orthorhombic Si (Cmcm, #63)
functional: GFN1-xTB (tight binding)
volume per atom: 22 A^3/atom
experimental value: Si (Fd-3m): volume = 20.02 Å³/atom (diffraction)

cubic Ga4Sb3As (P-43m, #215)
functional: CHGNet 0.3.0 (machine-learned potential)
polycrystalline transverse sound velocity: 1.122 km s⁻¹
Debye temperature from elastic constants: 124.3 K

rhombohedral Hf2CN(11-20) surface (R-3m, #166), 4.8 Å thin film
functional: PET-OMat-S (machine-learned potential)
surface energy σ: 3.2 J/m^2

rhombohedral Ti2Hf3CN4 (R3m, #160)
functional: PBEsol
density of states within about 0.4 eV of the Fermi energy: 0.325 states/eV per atom

InGaP2 (R-3m)
functional: r2SCAN
volume per atom: 19 A^3/atom

2H epsilon-GaSe, isolated sheet, layer count 1
functional: revPBE+D3(BJ)
electron affinity χ: 3.7 eV
experimental value: GaSe (phase not stated): electron affinity = 3.35 eV

trigonal Al2GaPAs2(11-20) surface (P3m1, #156), 4.0 Å thin film
functional: HSE06@PBE
electron affinity χ: 3.4 eV

trigonal VScS2Se2 (P3m1, #156), neutral S-on-Se antisite (next to 3 Sc), supercell size: 24 atoms
functional: PBE+D3(BJ)
mean outward relaxation of the nearest neighbours around the defect: -0.035 Å
largest displacement of a host atom: 0.040 Å